Computed values

Task: estimate the MACE-MPA-0 (machine-learned potential) result for rock-salt TiC [Fm-3m].
Answer: cell volume per atom 10.2 Å³/atom
In the lab, it shows a volume of 10.13 Å³/atom (diffraction).

Q: What does PET-OMat-S (machine-learned potential) give for ZrSiGe2 [P3m1]?
A: The wavenumber of the lowest-lying optical phonon at the Brillouin zone centre (negative if imaginary) is 47.07 1/cm.

Q: What does PBEsol give for rocksalt InN [Fm$\bar{3}$m] (biaxially strained by +2.4% in the (001) plane) (remark: doubtful)?
A: The N(E) within ~0.2 eV of E$_F$ is 0.017 states/eV per atom.

Q: What does MACE-MPA-0 (machine-learned potential) give for TiSiO$_4$ [F$\bar{4}$3m]?
A: The B$_0$ is 105 GPa.